First-principles data

[PBE+D3(BJ)] ordered WS1.5Se0.5 (Pm, No. 6), two-dimensional crystal, 1-layer: conduction band minimum below the vacuum level = 3.67 eV
[PET-OMat-S+D3(BJ) (machine-learned potential)] ordered BiSbSe0.5Te2.5 (P2/m, No. 10): atomic volume = 31.8 Å³ per atom
[PBEsol] Sn3Si (P3m1), (11-20) surface, 8.8 Å film, hydrogen-capped: ionization energy = 4.67 eV
[PBEsol] Sn3STe2 (P-3m1, No. 164): E_form = -0.34 eV per atom
[PBEsol] ordered Ga0.2Al0.8Sb (Imm2, No. 44): E_form = -0.12 eV per atom
[PBE+D3(BJ)] ordered In0.5Ga0.5S (R3m, No. 160), two-dimensional crystal, 4-layer slab (remark: doubtful): conduction band minimum below the vacuum level = 4.28 eV
[PBEsol+U] β-CsCrCl3 (100), slab thickness = 18.6 Å (remark: not the ground state; doubtful: it includes the strain energy of another functional's geometry): surface energy = 0.11 J m⁻²
[r2SCAN] MoCr2Ge6 (001) (C222, No. 21), slab thickness = 13.4 Å (remark: doubtful): E_vac − E_F = 4.52 eV
[r2SCAN] GaB6As (C2, No. 5), point defect As_i^×, 32-atom cell, chemical potentials of the pure elements: E_form = 2.15 eV
[revPBE+D3(BJ)] gamma-GaSe, two-dimensional crystal, 1-layer: ionization energy = 5.83 eV; vs observed: GaSe (phase not stated): ionisation energy 5.4 eV
[optB88-vdW] Sc2In2AlN5 (Imm2) (remark: doubtful): directionally averaged hole effective mass (harmonic mean) = 0.805 mₑ
[PBEsol] ordered AlAs0.8Sb0.2 (I-4m2, No. 119): elastic stiffness coefficient c33 = 99.58 GPa, elastic stiffness coefficient c44 = 46.77 GPa, ν_H = 0.271, empirically estimated Vickers hardness = 5.524 GPa, longitudinal wave speed c_L in a polycrystal = 5.518 km/s, S-wave velocity of the polycrystalline material = 3.091 km/s
[PBEsol] ZrS2 (P21/c): calculated minimum direct energy gap = 0.853 eV
[optB88-vdW] BaSi (Cmcm, No. 63) (remark: doubtful: it includes the strain energy of another functional's geometry): E_form = -0.57 eV per atom; vs observed: formation enthalpy -100.2 kJ/mol (powder, Knudsen effusion vapour pressures)
[rVV10] MgSn5O6 (Pmm2, No. 25): atomic volume = 18.6 Å³ per atom
[PET-OMat-S (machine-learned potential)] AlB3N4 (Pm, No. 6), point defect Va_N^× (site 1 of 4), 32-atom cell, chemical potentials of the pure elements (remark: doubtful: it includes the strain energy of another functional's geometry): E_form = 5.55 eV
[PBEsol+D3(BJ)] Bi3SbTe6, point defect Pb_Bi (site 1 of 3) in a sheet, 1-in-6 replacement: E_vac − E_F = 5.29 eV
[PBEsol] Li4AgCuSb2 (R3m), (11-20) surface, 11.5 Å film (remark: doubtful: it includes the strain energy of another functional's geometry): surface energy = 0.59 J m⁻²
[PET-OMat-S (machine-learned potential)] YSc3AlN5 (Cm, No. 8), point defect N_i^×, 30-atom cell, chemical potentials of the pure elements: E_form = 1.76 eV
[PBEsol] Co, (110) film, about 9 Å thick, with Pd for the outermost Co: mean NN distance = 2.414 Å, geometric thickness (center to center of the outermost atoms) = 7.650 Å, substituent–host NN distance in the slab = 2.556 Å
[r2SCAN] ordered Sn0.5Ge0.5 (11-20) (R-3m, No. 166), slab thickness 6.5 Å, H-passivated: calculated bandgap energy = 1.11 eV
[PET-OMat-S (machine-learned potential)] Al3Ga3As2Sb4 (C222): atomic volume = 27.9 Å³ per atom
[SevenNet-0 (machine-learned potential)] Sr2HfTiO6 (Fm-3m): E_form = -3.29 eV per atom
[PET-OMat-S (machine-learned potential)] CoPd (001) (Fd-3m, No. 227), slab thickness = 7.5 Å: surface energy = 1.66 J m⁻²